| formula | symmetry | system | functional | remark | result | measured |
|---|---|---|---|---|---|---|
| rhombohedral La1 Ni1 Pd1 Zn1 | R3m, rhombohedral | - | DFT (r2SCAN) | - | V/N 19 Å3/atom | - |
| La2Cu2GeSi | P4mm | - | PET-MAD-S 1.6 (machine-learned potential) | - | V/N 22 Å3/atom | - |
| monoclinic ordered AlSb0.6As0.4 | Cm, monoclinic | biaxial ε∥ = +0.75%, (001) plane | DFT (r2SCAN) | - | min. optical phonon freq. at Γ (imag. as negative) 65.10 cm⁻¹ | - |
| tetragonal zinc silicate | I-42d, tetragonal | - | hybrid DFT (HSE06) | - | a-axis lattice constant 7.030 Å; length of lattice vector c 6.471 Å; density ρ 4.628 g/cm^3; mean nearest-neighbour distance 1.731 Å; Si–neighbour distance averaged over the 4 closest atoms 1.636 Å | a = 7.007, c = 6.464 Å (diffraction structure refinement); Zn2SiO4 (willemite, R-3): density = 4 g/cm³ |
| cubic Al1 O1 Sr3 | Pm-3m, cubic | - | TM | - | heat of formation -1.2 eV/atom | - |
| SbSI | P3m1 | - | GW (G0W0@r²SCAN) | - | computed direct gap Eg,dir 2.173 eV | SbSI (phase not stated): smallest direct gap = 2.03 eV (thermoabsorption) |
| CsSrAs | P4/nmm | - | N12-SX | - | computed direct gap Eg,dir 1.771 eV | - |
| rhombohedral ordered HgSe0.25Te0.75 | R-3m, rhombohedral | - | DFT (PBEsol) | doubtful | average DOS within approximately ±0.2 eV of the Fermi level 0.518 states/eV per atom | - |
| rhombohedral F1 H4 K5 | R-3m, rhombohedral | - | r²SCAN0 | - | computed direct gap Eg,dir 5.737 eV | - |
| monoclinic Lu3 Sb2 Te2 Y1 | Cm, monoclinic | - | optB88-vdW | doubtful: it includes the strain energy of another functional's geometry | mixing enthalpy with respect to R-3m Y2SbTe and R-3m Lu2SbTe 0.506 meV atom⁻¹ | - |
| NaCaP | F-43m | - | DFT (LDA) | without LO-TO splitting | highest-frequency Γ mode without LO–TO splitting 246 cm⁻¹ | - |
| tetragonal C1 Ge13 | I-4m2, tetragonal | - | DFT (r2SCAN) | - | average DOS within approximately ±0.4 eV of the Fermi level 0.074 states/eV per atom | - |